NaGdRe4O16·4H2O (P-4n2): theory against experiment

### Volume
| source | value | notes |
|---|---|---|
| r²SCAN+rVV10 | 12.53 Å³/atom | calculated |
| r2SCAN | 13.12 Å³/atom | calculated |
| measured | 13.13 Å³/atom | diffraction |